{"compound": "orthorhombic manganous oxide (MnO)", "space_group": "Cmc2_1, no. 36", "method": "LDA+U", "calculated E_gap [eV]": 0.84, "experimental value": "MnO (Fm-3m): band gap = 3.6 eV"}
{"compound": "tetragonal Al2In2La", "space_group": "I4/mmm, no. 139", "method": "DFT-PBEsol", "calculated E_gap [eV]": 0.00}
{"compound": "orthorhombic AgGaHf", "space_group": "Amm2, no. 38", "method": "DFT-HSE06", "calculated E_gap [eV]": 0.00}
{"compound": "tetragonal Ga2LaLuZr", "space_group": "I-4m2, no. 119", "system": "at 8 GPa", "method": "DFT-r2SCAN", "calculated E_gap [eV]": 0.00}
{"compound": "MgZnO2", "space_group": "P-6m2", "system": "+3% biaxial strain in the (10-10) plane, other dimensions held", "method": "DFT (LDA)", "calculated E_gap [eV]": 1.17, "experimental value": "Mg0.5Zn0.5O (alloy): band gap = 4.5 eV (film)"}
{"compound": "tetragonal Cd2MgN4W", "space_group": "I-42m, no. 121", "method": "DFT-HSE06", "calculated E_gap [eV]": 2.38}
{"compound": "cubic AsCu2", "space_group": "Fm-3m, no. 225", "method": "r2SCAN+SOC", "calculated E_gap [eV]": 0.00}
{"compound": "Nb5Mo3", "space_group": "P4/mmm", "system": "+1% biaxial strain in the (100) plane", "method": "HISS", "calculated E_gap [eV]": 0.00}
{"compound": "ZrS2Br2", "space_group": "C2/m", "system": "+2% biaxial strain in the (001) plane, other dimensions held", "method": "PBE0-1/3", "calculated E_gap [eV]": 3.68}
{"compound": "orthorhombic sodium metaborate (NaBO2)", "space_group": "Cmc2_1, no. 36", "system": "+3% uniaxial strain along [010]", "method": "DFT-PBEsol", "calculated E_gap [eV]": 4.32}
{"compound": "rhombohedral Li2NaP", "space_group": "R3m, no. 160", "method": "B3PW91", "calculated E_gap [eV]": 1.65}
{"compound": "AlGaSb2O8", "space_group": "P2", "method": "r2SCAN-L", "calculated E_gap [eV]": 2.19}
{"compound": "monoclinic HfSSe3Sn", "space_group": "Cm, no. 8", "method": "HSE06+D3(BJ)", "calculated E_gap [eV]": 0.96}
{"compound": "Ti2IrSi2", "space_group": "Immm", "method": "DFT-PBEsol", "calculated E_gap [eV]": 0.00}
{"compound": "orthorhombic Cu2Y2Zn", "space_group": "Immm, no. 71", "system": "on the lattice of Y2Pt2Zn", "method": "DFT-r2SCAN", "calculated E_gap [eV]": 0.00}
{"compound": "tetragonal magnesium dicarbide (MgC2)", "space_group": "P4_2/mnm, no. 136", "method": "rev-vdW-DF2", "calculated E_gap [eV]": 2.53}
{"compound": "rhombohedral BiGeTe3", "space_group": "R-3, no. 148", "system": "+3% uniaxial strain along [1-100]", "method": "r2SCAN+D3(BJ)", "calculated E_gap [eV]": 0.54}
{"compound": "chalcopyrite magnesium silicon diphosphide", "method": "DFT-r2SCAN", "calculated E_gap [eV]": 1.62, "experimental value": "band gap = 2.03 eV (chalcopyrite, 298 K, pseudodirect, E perpendicular to c, photoconductivity)"}
{"compound": "tetragonal IrMo2Si3", "space_group": "P4/mmm, no. 123", "method": "DFT-PBEsol", "calculated E_gap [eV]": 0.00}
{"compound": "monoclinic AlGa2O7Sb", "space_group": "Cm, no. 8", "method": "M06-SX", "calculated E_gap [eV]": 4.11}
{"compound": "tetragonal O4SnTi", "space_group": "I-4m2, no. 119", "system": "+4.5% biaxial strain in the (001) plane", "method": "M08-HX", "calculated E_gap [eV]": 7.08}
{"compound": "monoclinic AuBr3ClKRb", "space_group": "Pm, no. 6", "method": "r2SCAN+rVV10", "calculated E_gap [eV]": 0.00}
{"compound": "tetragonal AgAlBa", "space_group": "P4/nmm, no. 129", "method": "DFT-PBEsol", "calculated E_gap [eV]": 0.00}
{"compound": "Ga2AlB2N5", "space_group": "Cm", "method": "B3LYP", "calculated E_gap [eV]": 4.48}